Simulation summary

1. tetragonal AuAlGeSe₄ in I-4, #82: DFT-PBEsol Debye temperature from elastic constants 213.2 K
2. trigonal Al₆Se₅S in P3m1, #156, +3% biaxial strain in the (0001) plane, other dimensions held: HSE06+D3 calculated band gap 2.0 eV
3. orthorhombic ordered Cd₀.₂₅Hg₀.₇₅S₀.₂₅Te₀.₇₅ in Amm2, #38: DFT-PBEsol lowest Γ-point phonon frequency excluding acoustic modes (imaginary reported as negative) 18.90 cm-1
4. Ta2Rh3 in I4/mmm: WC calculated band gap 0.0 eV
5. SNF3 in Pnma: rev-vdW-DF2 calculated band gap 3.8 eV
6. D1a MoNi₄, -1.5% uniaxial strain along [110]: PET-OMat-S (machine-learned potential) V/N 12 Å³ per atom [expt.: unstrained MoNi4 (I4/m): volume 11.66 Å³/atom (diffraction)]
7. Ca4SbBr5 in C2/m, +3% uniaxial strain along [010], other dimensions held: hybrid DFT (HSE06) mean nearest-neighbour (NN) spacing 2.986 angstrom, min. Br–1NN distance 2.935 angstrom, maximum first-shell Br–neighbour separation r_max 3.161 angstrom
8. monoclinic ordered PbSr₀.₅Ca₀.₅Se₂ in P2/m, #10: PET-MAD-S 1.6 (machine-learned potential) G_VRH 29.41 GPa, Young's modulus (Voigt–Reuss–Hill average) 73.31 GPa, ν (Hill average) 0.246, longitudinal acoustic velocity (polycrystalline average) 3.782 km/s, polycrystalline shear wave velocity 2.195 km/s, Debye temperature from elastic constants 235.6 K
9. rhombohedral AlBN₂ in R3m, #160: PET-OMAD-S (machine-learned potential) V/N 8 Å³ per atom
10. triclinic C₁₆H₂₀S₂ in P-1, #2, at 4 GPa: CHGNet 0.3.0+D3(BJ) (machine-learned potential) (remark: without LO-TO splitting) highest Γ-point phonon frequency 3179 cm-1
11. CS2 in Cmce, at 1 GPa: HSE12s calculated band gap 3.8 eV
12. monoclinic PbCdSn₂TeSe₃ in C2, #5: hybrid DFT (HSE06) calculated band gap 0.5 eV
13. orthorhombic Ag₇In in Pmmm, #47, on the lattice of Ag7Al: DFT-PBEsol DOS within ~0.2 eV of EF 0.263 states/eV per atom, G_VRH 34.17 GPa, Young's modulus (Voigt–Reuss–Hill average) 94.89 GPa, ν (Hill average) 0.389, longitudinal acoustic velocity (polycrystalline average) 4.133 km/s, polycrystalline shear wave velocity 1.765 km/s
14. tetragonal SrPtGa₆ in P4/mmm, #123: DFT (r2SCAN) DOS within ~0.2 eV of EF 0.271 states/eV per atom
15. triclinic C₈H₂₆Al₂N₄ in P-1, #2, +2% biaxial strain in the (001) plane: mTASK calculated smallest direct gap 7.580 eV
16. HgMgSeTe in P3m1: DFT (r2SCAN) V/N 31 Å³ per atom